{"compound": "EuZnAlP2", "space_group": "P2_1/m", "system": "ε_[010] = +1.5%, uniaxial", "method": "GGA-PBE", "distance from zinc to the furthest atom in its first coordination sphere [Å]": 2.552, "strain averaged over the two transverse directions [%]": -0.436}
{"compound": "CaAgAs", "space_group": "P6_3/mmc", "method": "DFT-LDA", "remark": "doubtful: it includes the strain energy of another functional's geometry", "enthalpy of formation [eV/atom]": -0.79}
{"compound": "MnSnBi", "space_group": "Fmmm", "system": "biaxial ε∥ = -2.25%, (010) plane", "method": "WC", "D(E) averaged from about 0.2 eV below to about 0.2 eV above EF [states/eV per atom]": 0.601, "degree of spin polarisation around EF [%]": -12.99, "largest local magnetic moment (spin contribution) [μ_B]": 3.125}
{"compound": "Ga3AlO6", "space_group": "R3", "system": "ε_[0001] = +0.75%, uniaxial", "method": "GGA-PBEsol", "a [Å]": 4.940, "unit-cell parameter c [Å]": 13.44, "calculated density [g/cm3]": 5.824, "average nearest-neighbor distance [Å]": 1.909, "smallest first-neighbour distance of oxygen [Å]": 1.884, "distance from oxygen to the furthest atom in its first coordination sphere [Å]": 2.103}
{"compound": "Mo2Se3Te", "space_group": "P3m1", "system": "biaxial ε∥ = -2.4%, (0001) plane", "expt.": "Mo2Se3Te (alloy, P63/mmc): optical gap = 1.42 eV (1 layer, photoluminescence peak)", "method": "GGA-PBE", "computed lowest direct bandgap [eV]": 1.117}
{"compound": "GeSnO2", "space_group": "P4mm", "method": "rev-vdW-DF2", "enthalpy of formation [eV/atom]": -1.32}
{"compound": "Al8C4S3O", "space_group": "R3m", "system": "+1.5% biaxial strain in the (0001) plane", "method": "GGA-PBEsol", "a [Å]": 6.863, "unit-cell parameter c [Å]": 17.90, "calculated density [g/cm3]": 2.567, "average nearest-neighbor distance [Å]": 2.005, "smallest first-neighbour distance of aluminum [Å]": 1.890, "distance from aluminum to the furthest atom in its first coordination sphere [Å]": 2.022}
{"compound": "beta-Si3N4", "expt.": "Si3N4 (c (cubic), Fd-3m): band gap = 4.8 eV", "method": "GGA-PBE", "computed lowest direct bandgap [eV]": 4.519}
{"compound": "Pd2NiGe2Si", "space_group": "P-4m2", "system": "-1.2% biaxial strain in the (001) plane", "method": "GGA-PBEsol", "strain component in the direction normal to (001) [%]": 1.303}
{"compound": "Mn2IrCo", "space_group": "C2/m", "system": "2.5 GPa", "method": "GGA-PBEsol", "remark": "not the ground state", "a [Å]": 8.315, "lattice parameter b [Å]": 2.553, "unit-cell parameter c [Å]": 4.311, "calculated density [g/cm3]": 13.32, "average nearest-neighbor distance [Å]": 2.439, "smallest first-neighbour distance of iridium [Å]": 2.505}
{"compound": "Sn5C4Ge", "space_group": "P3m1", "method": "GGA-PBEsol", "D(E) averaged from about 0.2 eV below to about 0.2 eV above EF [states/eV per atom]": 0.348}
{"compound": "InN", "space_group": "F-43m", "system": "-2.4% biaxial strain in the (001) plane", "expt.": "unstrained InN (zincblende, F-43m): band gap = 0.61 eV (direct)", "method": "GGA-PBE", "computed band gap Eg [eV]": 0.00}
{"compound": "TiNb2MoN4", "space_group": "P-3m1", "system": "biaxial ε∥ = -0.5%, (0001) plane", "method": "GGA-PBEsol", "a [Å]": 2.882, "unit-cell parameter c [Å]": 11.22, "calculated density [g/cm3]": 7.935, "average nearest-neighbor distance [Å]": 2.170, "smallest first-neighbour distance of niobium [Å]": 2.187, "distance from niobium to the furthest atom in its first coordination sphere [Å]": 2.188}
{"compound": "WMoSe4", "space_group": "P-6m2", "system": "biaxial ε∥ = +1.5%, (0001) plane", "expt.": "unstrained WMoSe4 (alloy, P63/mmc): smallest direct gap = 1.6 eV (80 K, reflectance)", "method": "PBE+D3(BJ)", "computed lowest direct bandgap [eV]": 1.184}
{"compound": "V2WMoS8", "space_group": "P-6m2", "system": "biaxial ε∥ = -3%, (0001) plane", "method": "PBE+D3(BJ)", "a [Å]": 3.050, "unit-cell parameter c [Å]": 23.92, "calculated density [g/cm3]": 5.498, "average nearest-neighbor distance [Å]": 2.350, "smallest first-neighbour distance of tungsten [Å]": 2.388, "distance from tungsten to the furthest atom in its first coordination sphere [Å]": 2.388}
{"compound": "Ta2CoNiSi2", "space_group": "R3m", "method": "GGA-PBEsol", "D(E) averaged from about 0.2 eV below to about 0.2 eV above EF [states/eV per atom]": 0.508}
{"compound": "Ni3In2Sb2", "space_group": "C2/m", "system": "biaxial ε∥ = -1.5%, (001) plane", "method": "r²SCAN", "mean atomic volume [Å³/atom]": 17.7}
{"compound": "LiCo2OF3", "space_group": "R3m", "method": "PBE+U", "magnetization M [Bohr magnetons per atom]": 0.00}
{"compound": "In2AlNSb2", "space_group": "I-4m2", "method": "PET-OMAD-S (machine-learned potential)", "lowest optical-branch frequency at the BZ center (negative for an imaginary mode) [cm⁻¹]": 44.09}
{"compound": "K2LiVS4", "space_group": "Fddd", "method": "PBEsol+U", "me* [m_e]": 1.81}
{"compound": "RuSb4", "space_group": "P-1", "method": "GGA-PBEsol", "calculated density [g/cm3]": 7.765, "average nearest-neighbor distance [Å]": 2.631, "a [Å]": 5.667, "lattice parameter b [Å]": 8.144, "unit-cell parameter c [Å]": 8.876, "mean distance d_avg of the 4 nearest atoms from the Sb site [Å]": 2.777}
{"compound": "IrAl6", "space_group": "I4/mmm", "method": "PET-OMat-S (machine-learned potential)", "mean atomic volume [Å³/atom]": 15.8}
{"compound": "cubic CsCdCl3", "space_group": "Pm-3m", "expt.": "volume = 28.12 Å³/atom (diffraction)", "method": "GGA-PBEsol", "mean atomic volume [Å³/atom]": 28.3}
{"compound": "Cs2PbGeCl6", "space_group": "P4/mmm", "method": "GGA-PBEsol", "computed lowest direct bandgap [eV]": 1.304}